{"compound": "monoclinic ordered W₀.₅Mo₀.₅S₁.₅Se₀.₅", "space_group": "Cm, no. 8", "method": "PBE+D3(BJ)", "remark": "without LO-TO splitting", "highest phonon wavenumber at q = 0 (without LO–TO splitting) [1/cm]": 438}
{"compound": "3R-molybdenum(IV) selenide", "system": "(0001) biaxial strain, ε = -0.75%", "method": "rev-vdW-DF2", "remark": "without LO-TO splitting", "highest phonon wavenumber at q = 0 (without LO–TO splitting) [1/cm]": 340, "lab value": "MoSe2 (2H, P63/mmc): highest zone-centre phonon = 353 cm⁻¹ (few layers, film, 2 layers, 300 K, confocal Raman)"}
{"compound": "orthorhombic ordered In₀.₇₅Ga₀.₂₅P₀.₂₅As₀.₇₅", "space_group": "Pmm2, no. 25", "method": "WC", "remark": "without LO-TO splitting", "highest phonon wavenumber at q = 0 (without LO–TO splitting) [1/cm]": 315}
{"compound": "tetragonal BaPbO₂", "space_group": "P4/mmm, no. 123", "method": "PBEsol+D3(BJ)", "remark": "without LO-TO splitting", "highest phonon wavenumber at q = 0 (without LO–TO splitting) [1/cm]": 298}
{"compound": "trigonal ordered Hg₀.₅Mg₀.₅S₀.₇₅Se₀.₂₅", "space_group": "P3m1, no. 156", "method": "PET-OMat-S (machine-learned potential)", "remark": "without LO-TO splitting", "highest phonon wavenumber at q = 0 (without LO–TO splitting) [1/cm]": 353}
{"compound": "tetragonal KLiTe", "space_group": "P4/nmm, no. 129", "system": "biaxially strained by +2% in the (001) plane, cell otherwise fixed", "method": "DFT (PBEsol)", "remark": "without LO-TO splitting", "highest phonon wavenumber at q = 0 (without LO–TO splitting) [1/cm]": 331}
{"compound": "ZrAgZnC2", "space_group": "I-4m2", "method": "DFT (PBEsol)", "remark": "without LO-TO splitting", "highest phonon wavenumber at q = 0 (without LO–TO splitting) [1/cm]": 650}
{"compound": "wurtzite gallium(III) antimonide", "space_group": "P6₃mc, no. 186", "method": "vdW-DF-cx", "remark": "without LO-TO splitting", "highest phonon wavenumber at q = 0 (without LO–TO splitting) [1/cm]": 225, "lab value": "GaSb (zinc blende, F-43m): highest zone-centre phonon = 225.6 cm⁻¹ (Raman scattering)"}
{"compound": "Ru2P", "space_group": "P-62m", "method": "SevenNet-l3i5 (machine-learned potential)", "remark": "without LO-TO splitting", "highest phonon wavenumber at q = 0 (without LO–TO splitting) [1/cm]": 452}
{"compound": "boron antimonide", "system": "two-dimensional crystal", "method": "DFT (PBE)", "remark": "without LO-TO splitting", "highest phonon wavenumber at q = 0 (without LO–TO splitting) [1/cm]": 702}
{"compound": "W2MoO9", "space_group": "P4/mmm", "method": "MACE-MPA-0 (machine-learned potential)", "remark": "without LO-TO splitting", "highest phonon wavenumber at q = 0 (without LO–TO splitting) [1/cm]": 818}
{"compound": "anti-La2O3-type Mg₃Sb₂", "method": "PW91", "remark": "without LO-TO splitting", "highest phonon wavenumber at q = 0 (without LO–TO splitting) [1/cm]": 242}
{"compound": "rhombohedral caesium hexafluorobismuthate", "space_group": "R3̄, no. 148", "method": "DFT (PBE)", "remark": "without LO-TO splitting", "highest phonon wavenumber at q = 0 (without LO–TO splitting) [1/cm]": 511}
{"compound": "rhombohedral Bi₄Te₂Se", "space_group": "R3̄m, no. 166", "system": "+0.8% uniaxial deformation along [11̄00]", "method": "PBE+D3(BJ)", "remark": "without LO-TO splitting", "highest phonon wavenumber at q = 0 (without LO–TO splitting) [1/cm]": 139}
{"compound": "rhombohedral ScGaAl₂O₆", "space_group": "R3, no. 146", "method": "MACE-MPA-0+D3(BJ) (machine-learned potential)", "remark": "without LO-TO splitting", "highest phonon wavenumber at q = 0 (without LO–TO splitting) [1/cm]": 694}
{"compound": "monoclinic Ta₂Mo₂CN₃", "space_group": "C2/m, no. 12", "method": "MACE-MPA-0 (machine-learned potential)", "remark": "doubtful: it relaxed to a cell whose proportions differ from the given one's by over 8%; without LO-TO splitting", "highest phonon wavenumber at q = 0 (without LO–TO splitting) [1/cm]": 567}
{"compound": "rhombohedral AsAlO₃", "space_group": "R3m, no. 160", "method": "PBEsol+D3(BJ)", "remark": "without LO-TO splitting", "highest phonon wavenumber at q = 0 (without LO–TO splitting) [1/cm]": 777}
{"compound": "YInN2", "space_group": "P4/mmm", "method": "DFT (PBE)", "remark": "without LO-TO splitting", "highest phonon wavenumber at q = 0 (without LO–TO splitting) [1/cm]": 445}
{"compound": "monoclinic ordered InGa₀.₅Al₀.₅Se₃", "space_group": "Cm, no. 8", "method": "MACE-MPA-0+D3(BJ) (machine-learned potential)", "remark": "without LO-TO splitting", "highest phonon wavenumber at q = 0 (without LO–TO splitting) [1/cm]": 265}
{"compound": "KMgBi", "space_group": "P4/nmm", "method": "DFT-LDA", "remark": "without LO-TO splitting", "highest phonon wavenumber at q = 0 (without LO–TO splitting) [1/cm]": 260}
{"compound": "KCd4P3", "space_group": "R-3m", "system": "+3% biaxial strain in the (0001) plane", "method": "PET-OMAD-S (machine-learned potential)", "remark": "without LO-TO splitting", "highest phonon wavenumber at q = 0 (without LO–TO splitting) [1/cm]": 276}
{"compound": "tetragonal Ba₂Zr₂N₃F₃", "space_group": "P4̄m2, no. 115", "method": "PET-MAD-S 1.6+D3(BJ) (machine-learned potential)", "remark": "without LO-TO splitting", "highest phonon wavenumber at q = 0 (without LO–TO splitting) [1/cm]": 822}
{"compound": "AlCdInO4", "space_group": "R3m", "system": "at 7.5 GPa", "method": "DFT (r2SCAN)", "remark": "without LO-TO splitting", "highest phonon wavenumber at q = 0 (without LO–TO splitting) [1/cm]": 730}
{"compound": "tetragonal KScHf₂O₆", "space_group": "P4/mmm, no. 123", "method": "SevenNet-0 (machine-learned potential)", "remark": "without LO-TO splitting", "highest phonon wavenumber at q = 0 (without LO–TO splitting) [1/cm]": 826}